| Formula | Symmetry | Case | Functional | Result | experiment |
|---|---|---|---|---|---|
| trigonal Ga3 In1 N3 Sb1 | P3m1 | under biaxial strain of -1% in the (0001) plane | rev-vdW-DF2 | unit-cell edge length a 3.170 Å; c-axis lattice parameter 14.44 Å; volumetric mass density 6.445 g/cm3; mean nearest-neighbour (NN) spacing 2.079 Å; minimum first-shell coordination distance d_min of In 2.243 Å; distance from In to its farthest first-shell neighbor 2.243 Å | - |
| 6H-ZnS | P63mc | started as P63mc (form 1) | Stillinger-Weber (force field) | K0 80 GPa | ZnS (zincblende, F-43m): bulk modulus 76.9 GPa (experimental value quoted from literature) |